Computed values

With r2SCAN+rVV10, we obtain for SnTaSe4 (space group C2/c) a volume of 27 Å³ per atom.

In experiments on Cu2ZnGeSe4 (I-42m), the volume is 21.73 Å³/atom (diffraction). With DFT (r2SCAN), we obtain for stannite Cu2ZnGeSe4 (space group I-42m) a volume of 22 Å³ per atom.

Calculations on a substitutionally disordered alloy of CoxGa1−xPt3 (x = 0.25) (space group Pm-3m) with DFT (r2SCAN) yield a volume of 15 Å³ per atom.

Calculations on Sr6MnIn(BO3)6 (space group P-1) with r2SCAN+U yield a volume of 12 Å³ per atom.

With DFT (r2SCAN), we obtain for YZnPO (space group R-3m) a volume of 16 Å³ per atom.

Measurements on CaGe2O5 (P1) find a volume of 11.28 Å³/atom (diffraction). With DFT (r2SCAN), we obtain for titanite-type CaGe2O5 (space group C2/c) a volume of 11 Å³ per atom.

Calculations on Yb2Cr2C3 (space group C2/m) with DFT (r2SCAN) yield a volume of 13 Å³ per atom.

With DFT (r2SCAN), we obtain for a random alloy of Hf3.75Ti1.25Si4 (space group P41212) a volume of 17 Å³ per atom.